We ran PET-OMat-S (machine-learned potential) on the (001) surface plane of cubic GeSb (germanium antimonide) in Fm3̄m (5.7 Å thick) and found that its surface energy is 0.15 J/m². We ran r2SCAN+rVV10 on the (11-20) surface of Si2GeSn in R3m (8.2 Å film, hydrogen-capped) and found that its ionization potential is 4.72 eV. We ran DFT-PBEsol on the (110) surface plane of tetragonal ScInN₂ (scandium indium nitride) in P4/mmm (6.8 Å thick) and found that its surface energy is 1.06 J/m². When tetragonal YSi₂TaO₈ in I4̄ is calculated with DFT-PBEsol, the mean electronic relative permittivity is 4.585, the long-wavelength refractive index (mean over directions) is 2.141 and the birefringence (extraordinary less ordinary index) is -0.040. When a neutral Pd-on-Ge antisite in Ti4PdPt3Ge4 in P-43m (24-atom cell) is calculated with revTPSS, the calculated widest gap near the Fermi level is 0.307 eV and the calculated gap between filled and empty levels is 0.000 eV. We ran DFT-PBE on Y3SbAs2 in Immm and found that its density of states within about 0.4 eV of the Fermi level is 0.151 states/eV per atom, its Drude plasma energy (mean over directions) is 2.417 eV, its resistivity times mean free path, ρλ (mean over directions) is 57.68 10⁻¹⁶ Ω m² and its energy of mixing from YSb and YAs in the Fm-3m structure is 27.22 meV/atom. When the (100) surface plane of monoclinic RuNiSi₂ (ruthenium nickel silicide) in P2₁ (4.6 Å thick) is calculated with WC, the work function is 4.53 eV. We ran DFT-PBEsol on a (001) film of TaNiB2 (about 8 Å thick, with Pd for the outermost Ni) and found that its mean distance to the nearest neighbour is 1.978 Å, its height between the outermost atoms is 6.887 Å and its distance from a replaced site to the nearest atom of the rest of the film is 2.169 Å. When orthorhombic IrSbS in Pmn2₁ is calculated with revPBE, the hole mass (harmonic mean over directions) is 0.527 m_e. When a C_{N} center in willemite-II silicon nitride (1-in-16 replacement) is calculated with DFT-PBE (remark: doubtful), the net spin moment of the cell is 1 μB. We ran AM05 on the (112̄0) surface plane of trigonal InGaSb₂ (indium gallium antimonide) in P3m1 (8.9 Å thick) and found that its electron affinity is 3.58 eV. We ran DFT-PBE on hexagonal HfGa intermetallic in P6̄m2 and found that its lattice constant a is 3.127 Å, its lattice constant c is 4.620 Å, its density is 10.53 g/cm³, its mean distance to the nearest neighbour is 2.932 Å and its shortest distance between two atoms is 2.932 Å. When an In_{Al}⁰ center (site 1 of 3) in trigonal InGa₂Al₃N₆ (indium gallium aluminum nitride) in P3m1 (supercell of 36 atoms) is calculated with DFT-PBEsol, the mean outward shift of the defect site's first shell of neighbours is 0.202 Å and the largest shift of a host atom is 0.207 Å. We ran DFT-PBE on the (0001) surface plane of trigonal AuAg₂ intermetallic in P3̄m1 (14.5 Å thick) and found that its surface energy is 0.80 J/m². We ran DFT (r2SCAN) on a V_{Zn}⁰ center in hexagonal ZnAg₃ intermetallic in P6₃/mmc (supercell of 24 atoms) and found that its mean outward shift of the defect site's first shell of neighbours is -0.009 Å and its largest shift of a host atom is 0.049 Å. We ran DFT-PBE on tetragonal RuFe₂Ni intermetallic in P4/mmm and found that its density of states within about 0.2 eV of the Fermi level is 1.697 states/eV per atom, its spin polarisation near the Fermi level is -24.12 %, its shear modulus (Hill average) is 41.75 GPa, its Young's modulus (Hill average) is 114.1 GPa, its elastic constant C11 is 199.9 GPa and its elastic constant C12 is 186.6 GPa. When a neutral Al-on-Co antisite in CoAl5 in P2/m (36-atom cell, Al-rich) is calculated with DFT-PBEsol, the formation energy is 0.10 eV. We ran HSE06@PBE on the (112̄0) surface plane of trigonal MgZn₂Te₃ (magnesium zinc telluride) in P3m1 (6.5 Å thick) and found that its calculated band gap is 2.56 eV. We ran DFT-PBEsol on tetragonal Pb₂GeSiO₈ in I4̄ and found that its formation energy is -1.54 eV per atom. When the (100) surface plane of orthorhombic Ni₃Fe intermetallic in Pmmn (4.0 Å thick) is calculated with DFT (r2SCAN), the net magnetic moment is 1.31 μB per atom. We ran PET-OMat-S (machine-learned potential) on the (112̄0) surface plane of trigonal TaMoCN in P3m1 (7.3 Å thick) and found that its surface energy is 2.19 J/m². We ran SevenNet-l3i5 (machine-learned potential) on the (110) surface plane of tetragonal RuCoAl₂ intermetallic in P4/mmm (10.3 Å thick) and found that its surface energy is 2.10 J/m². We ran r2SCANh on trigonal AlGaNP in P3m1 and found that its calculated band gap is 0.00 eV. We ran DFT-PBEsol on a (110) film of Al2Cu (about 12 Å thick) and found that its work function is 4.54 eV. We ran DFT-PBEsol on a P_{As}⁰ center (site 2 of 5) in triclinic In₅AlPAs₅ in P1 (supercell of 24 atoms) and found that its mean outward shift of the defect site's first shell of neighbours is -0.056 Å and its largest shift of a host atom is 0.071 Å. We ran DFT-PBE on B2NP in P3m1 and found that its calculated band gap is 0.44 eV. We ran DFT (r2SCAN) on the (001) surface of BaFe2Se3 in Pnma (8.9 Å film) (remark: not the ground state; doubtful: it includes the strain energy of another functional's geometry) and found that its surface energy is 0.70 J/m². When Mo2V2SeTe7 in P3m1 is calculated with DFT (LDA), the density of states within about 0.4 eV of the Fermi level is 0.404 states/eV per atom, the spin polarisation near the Fermi level is -11.33 % and the largest spin moment on one atom is 1.120 μB. We ran DFT (r2SCAN) on a two-dimensional (2D) nanosheet of monoclinic ZrTiSeS₅ in Pm (1L nanosheet) (remark: doubtful) and found that its ionization potential is 6.00 eV. When the (110) surface plane of tetragonal NaLaO₂ (sodium lanthanum oxide) in I4₁/amd (5.1 Å thick) is calculated with HSEsol, the electron affinity is 1.62 eV. We ran MACE-MPA-0 (machine-learned potential) on rhombohedral Sc₂O₃ (scandium oxide) in R3̄c and found that its elastic constant C44 is 84.85 GPa, its Poisson's ratio (Hill average) is 0.282, its longitudinal speed of sound in a polycrystal is 8.461 km/s, its transverse speed of sound in a polycrystal is 4.661 km/s and its elastic Debye temperature is 676.4 K. As measured, Sc2O3 (Ia-3) has a Poisson's ratio of 0.288 (polycrystal, 99.8% dense, ultrasonic pulse-echo), a longitudinal speed of sound of 8.8 km/s (at room temperature, by ultrasonic pulse-echo, on a polycrystal) and a transverse speed of sound of 4.801 km/s (polycrystal, 99.8% dense, ultrasonic pulse-echo). When the (010) surface plane of orthorhombic Ge₅Si in Imm2 (hydrogen-terminated film, 12.1 Å thick) is calculated with DFT-PBE, the ionization potential is 4.43 eV.